First-principles data

| Compound | Space group | Method | Remark | Result | experiment |
|---|---|---|---|---|---|
| TiVInC | P6$_3$mc, No. 186 | PBEsol | - | enthalpy of formation -0.6 eV/atom | - |
| TiTa$_3$S$_6$(001) slab | Pmma, No. 51 | r²SCAN+rVV10 | - | E$_{vac}$ − E$_F$ 4.2 eV | - |
| AgAuSe | P21/m | r²SCAN | - | shear modulus 12 GPa; Young's modulus (Y) 32 GPa | - |
| vanadium pentoxide | I4/m, No. 87 | r²SCAN+D4 | - | V/N 15 Å^3/atom | V2O5 (Pmmn): volume 12.91 Å³/atom (diffraction) |
| bismuth telluride | Fddd, No. 70 | r²SCAN+rVV10 | - | crystal density 7.32 g/cm^3; E$_{compound}$ − E$_{competing}$ phases 31 meV/atom; cohesive energy 2.76 eV/atom | Bi2Te3 (R-3m): cohesive energy 2.34 eV per atom (heats of formation); Bi2Te3 (tellurobismuthite, R-3m): density 7.642 g/cm³ (natural mineral, Dahlonega) |
| Ag$_2$BeSiSe$_2$S$_2$ | Pc, No. 7 | r²SCAN | - | high-frequency dielectric constant ε$_∞$ (r2SCAN) 6.30 | - |
| LiNbO3-type nickel titanate | - | r²SCAN+U | - | shear modulus 85 GPa; Young's modulus (Y) 223 GPa | - |
| Ti$_7$F$_{27}$ | P1, No. 1 | r²SCAN+U+rVV10 | the magnetic order is undecided | magnetization M 0.0 μB per atom | - |
| Os$_5$Si$_4$ | R$\bar{3}$m, No. 166 | r²SCAN | - | shear modulus 106 GPa; Young's modulus (Y) 281 GPa | - |
| Pb4HfTi3O16 | P2/c | r²SCAN+rVV10 | - | magnetization M 0.0 μB per atom | - |
| strontium lutetium oxide | Pnma, No. 62 | r²SCAN | - | magnetization M 0.0 μB per atom | - |
| ordered Ge$_{0.25}$Si$_{0.75}$C(0001) slab | P6$_3$mc, No. 186 | r²SCAN+rVV10 | may be polar | surface energy 4.0 J m-2 | - |
| ordered SnSe$_{0.5}$S$_{0.5}$ | Cm, No. 8 | the study of doping limits (r²SCAN+rVV10, against HSE06's band edges) | - | p-type Fermi-level pinning energy above the valence-band maximum -0.20 eV; depth of the n-type pinning level below the bottom of the conduction band 0.11 eV | - |
| chalcopyrite magnesium germanium phosphide(110) slab | - | r²SCAN | - | VBM depth below vacuum 5.7 eV | - |
| SrAs | Immm, No. 71 | r²SCAN | - | bulk modulus B 39 GPa | - |
| potassium hexafluorovanadate(V) | R$\bar{3}$m, No. 166 | r²SCAN | - | V/N 14 Å^3/atom | - |
| Te$_4$S$_5$ | C2, No. 5 | HSE06 with spin-orbit coupling | - | difference between the direct and fundamental band gaps (HSE06+SOC) 0.21 eV; SOC-induced band gap narrowing (HSE06) 0.03 eV | - |
| Sn$_5$O$_8$ | P2$_1$/c, No. 14 | HSE06 | - | theoretical VBM–CBM gap 2.1 eV | - |
| Nb$_3$Ni$_2$Si | Imma, No. 74 | r²SCAN | - | crystal density 8.17 g/cm^3; E$_{compound}$ − E$_{competing}$ phases 93 meV/atom; cohesive energy 5.91 eV/atom; density of states at the Fermi level 0.86 per eV per atom | - |
| Li2LaSiN3 | C2/m | r²SCAN | - | bulk modulus B 93 GPa | - |
| Rh$_2$NbAl | P4/mmm, No. 123 | r²SCAN | - | bulk modulus B 228 GPa | - |
| Cs$_3$Sc$_8$Zr$_4$O$_8$N$_8$ | P321, No. 150 | r²SCAN+rVV10 | - | enthalpy of formation -2.7 eV/atom | - |
| La$_4$Ti$_3$O$_{12}$ | R$\bar{3}$, No. 148 | HSE06 | - | magnetization M 0.0 μB per atom | - |
| La$_2$(CN$_2$)$_3$ | C2/m, No. 12 | HSE06 | - | magnetization M 0.0 μB per atom | - |